Calculated properties

Formula & Symmetry & System & Theory & Remark & Result & measured \\
\hline
RuNiAg2Al6 & Amm2 & - & HSE06 & doubtful: it includes the strain energy of another functional's geometry & heat of formation -0.28 eV/atom & - \\
TiCr2S6 & #12 & under uniaxial strain of +0.75% in the [010] direction & PBEsol+DMFT & - & highest long-lived on-site d-electron moment in the paramagnetic (PM) phase 2.537 μ_B; largest unscreened (instantaneous) d-shell local moment 2.937 μ_B & - \\
TiNi2Pt & #123 & biaxially strained by -1.5% in the (001) plane & N12 & - & mean magnitude of the group velocity on the Fermi surface 2.394 10⁵ m/s; ΔE vs. the undeformed cell 6.258 meV atom⁻¹; mean in-plane stress (negative in compression) -5.319 GPa & - \\
vacancy-ordered double perovskite Rb2SeBr6 & Fm-3m & -1.2% uniaxial strain along [111] & r2SCAN & - & ΔE vs. the undeformed cell 0.411 meV atom⁻¹; uniaxial stress (+ tensile, − compressive) -0.299 GPa & - \\
CsGeO6Br & P312 & on the lattice of CsGeO6I & r2SCAN & - & incompressibility 49 GPa & - \\
CoNi & #129 & - & SCAN & doubtful: it includes the strain energy of another functional's geometry & heat of formation -0.02 eV/atom & - \\
AgSbF4 & #123 & - & r2SCAN & - & heat of formation -1.98 eV/atom & - \\
CuCN & P6mm & -1.2% biaxial strain in the (11-20) plane & PET-OMat-S+D3(BJ) (machine-learned potential) & - & average volume per atom 14.0 Å³/atom & - \\
Ru2Ge3 & R-3c & -0.5% biaxial strain in the (10-10) plane & r2SCAN & - & average volume per atom 16.9 Å³/atom & unstrained Ru2Ge3 (Pbcn): volume = 15.11 Å³/atom (diffraction) \\
PuOs2Ge2 & I4/mmm & - & rVV10+SOC & - & density of states within about 0.2 eV of the Fermi energy 1.302 states/eV per atom; maximum local spin moment 4.636 μ_B; maximum on-site orbital magnetic moment (absolute value) 2.249 μ_B & - \\
HfTaCoSi2 & #119 & - & r2SCAN & - & heat of formation -0.39 eV/atom & - \\
La2YBiO4Te2 & #38 & uniaxially strained by -3% along [010], zero transverse strain & PBEsol & - & electron effective mass 0.97 m0 & - \\
CsIF2 & P63/mmc & - & BEEF-vdW & without LO-TO splitting & highest optical phonon frequency at Γ 427 cm⁻¹ & - \\
Ta3Nb3W4Mo4 & Amm2 & Amm2 order with 33% unlike pairs & PBEsol & - & average volume per atom 16.3 Å³/atom & - \\
FeCo2Ni2 & #160 & - & r2SCAN & - & density of states within about 0.2 eV of the Fermi energy 0.981 states/eV per atom; near-E_F spin polarization -73.57 %; maximum local spin moment 2.761 μ_B & - \\
Cu3PO4 & #215 & - & PBEsol & without LO-TO splitting & highest optical phonon frequency at Γ 932 cm⁻¹ & - \\